Simulation summary

tetragonal PdRh in No. 123
functional: PET-OMAD-S (machine-learned potential)
bulk modulus K: 246 GPa
experiment: Rh0.5Pd0.5 (fcc solid solution, Fm-3m): bulk modulus = 223 GPa (300 K, synchrotron XRD in diamond anvil cell)

NaLiCo2O4 in R-3m, 1 + 1 superlattice
functional: PBEsol
bulk modulus K: 155 GPa

half-Heusler YNiSb
functional: PBEsol
bulk modulus K: 101 GPa

L12 ScAl3 in Pm-3m
functional: PBE
bulk modulus K: 87 GPa
experiment: bulk modulus = 91.5 GPa (L12 ordered cubic, 298 K)

cristobalite-type BPO4 in I-4
functional: PBEsol
bulk modulus K: 56 GPa
experiment: bulk modulus = 56 GPa (powder, high-pressure X-ray diffraction)

RbF in Fm-3m, on the lattice of CsF
functional: PBE
bulk modulus K: 9 GPa
experiment: unstrained RbF (rocksalt, Fm-3m): bulk modulus = 26.2 GPa (293 K)

B2 CsI
functional: PET-OMAD-S (machine-learned potential)
bulk modulus K: 12 GPa
experiment: bulk modulus = 11.9 GPa (CsCl structure, from equation-of-state fit, high-pressure X-ray diffraction)

auricupride (AuCu3), under an applied pressure of 4 GPa
functional: PBEsol
bulk modulus K: 195 GPa
experiment: AuCu3 (Pm-3m) at ambient pressure: bulk modulus = 152 GPa

tetragonal Sc3AlN4 in No. 139, ε_biax = +1% in the (001) plane
functional: PBEsol
bulk modulus K: 206 GPa

tetragonal PtS
functional: PBEsol
bulk modulus K: 150 GPa

trigonal ScAlGaN3 in No. 156
functional: PBEsol
bulk modulus K: 231 GPa

MgAgAs in F-43m
functional: PBEsol
bulk modulus K: 75 GPa

NaCl-type LaS
functional: MACE-MPA-0 (machine-learned potential)
bulk modulus K: 81 GPa
experiment: bulk modulus = 89 GPa

tetragonal HfNbC2 in No. 129, (2+2) SL
functional: PET-OMAD-S (machine-learned potential)
bulk modulus K: 252 GPa

tetragonal ScB2C2 in No. 127
functional: PBEsol
bulk modulus K: 195 GPa

zinc-blende CdS in F-43m, -0.75% biaxial strain in the (111) plane
functional: PBEsol
bulk modulus K: 64 GPa
experiment: unstrained CdS (P63mc): bulk modulus = 60.7 GPa

Ir2RhPt in I4/mmm
functional: r2SCAN
bulk modulus K: 327 GPa

cubic HgF2
functional: PBE
bulk modulus K: 87 GPa
experiment: bulk modulus = 94.4 GPa (powder, high-pressure X-ray diffraction)

tetragonal NbRuN in No. 129
functional: PET-OMat-S (machine-learned potential)
bulk modulus K: 274 GPa

cubic BSb
functional: PBEsol
bulk modulus K: 106 GPa

rutile IrO2, under an applied pressure of 3 GPa
functional: PET-OMAD-S (machine-learned potential)
bulk modulus K: 300 GPa

alpha-GeTe, ε_biax = -2% in the (0001) plane
functional: PBEsol
bulk modulus K: 47 GPa
experiment: unstrained GeTe (R3m): bulk modulus = 49.9 GPa

cubic Ta3NbC4 in No. 221
functional: PBEsol
bulk modulus K: 340 GPa

CsCl-type ScCu
functional: MACE-MPA-0 (machine-learned potential)
bulk modulus K: 79 GPa

L12 Ag3Au in No. 221
functional: PBEsol
bulk modulus K: 133 GPa

rhombohedral InAlN2 in No. 160
functional: PET-OMAD-S (machine-learned potential)
bulk modulus K: 158 GPa

zinc blende AlSb
functional: LDA
bulk modulus K: 56 GPa
experiment: bulk modulus = 59.4 GPa (300 K)

Ge-I
functional: GFN1-xTB (tight binding)
bulk modulus K: 69 GPa
experiment: bulk modulus = 76 GPa (isotropic aggregate from single-crystal data)

WMoGeSi in P3m1
functional: PET-MAD-S 1.6 (machine-learned potential)
bulk modulus K: 202 GPa

trigonal Ru2IrNi in No. 156
functional: PBEsol
bulk modulus K: 321 GPa

ZrVB2 in P4/mmm
functional: SevenNet-l3i5 (machine-learned potential)
bulk modulus K: 161 GPa

rutile-type SiO2
functional: LDA
bulk modulus K: 314 GPa
experiment: bulk modulus = 316 GPa (stishovite)